r2SCAN+rVV10 predicts that BaHgSe2 in I4/mcm has a theoretical bandgap energy of 1.88 eV. In the lab, BaHgSe2 (Pmc21) shows a band gap of 1.56 eV (optical diffuse reflectance spectroscopy).